Calculated properties

Q: What does r2SCAN give for enstatite (MgSiO3) (remark: without LO-TO splitting)?
A: The highest zone-center phonon is 1151 cm⁻¹.
Measurements on MgSiO3 (Pbca) find a highest zone-centre phonon of 1152 cm⁻¹ (60 K, polarised infrared reflectance).